At the DFT (r2SCAN) level, nickel monosilicide (NiSi) (space group Pmmn) shows a bulk modulus B0 of 185 GPa. Experimentally, it has a bulk modulus of 162 GPa (powder, 300 K, diamond anvil cell XRD to 44 GPa).
According to DFT (r2SCAN), GaCo6Ti (space group P4/mmm) has a bulk modulus B0 of 184 GPa.
At the DFT (r2SCAN) level, LuCoSi (space group Pnma) shows a bulk modulus B0 of 121 GPa.
According to DFT (r2SCAN), NbZr2Y3N6 (space group C2/m) has a bulk modulus B0 of 221 GPa.
According to DFT (r2SCAN), Sc8SbTe3 (space group Pm) has a bulk modulus B0 of 73 GPa.
According to r²SCAN+rVV10, C6H6N4S4 (space group C2/c) has a bulk modulus B0 of 12 GPa.
At the DFT (r2SCAN) level, FeMnV6 (space group P4/mmm) shows a bulk modulus B0 of 130 GPa.
At the DFT (r2SCAN) level, InPtTh (space group P-62m) shows a bulk modulus B0 of 123 GPa.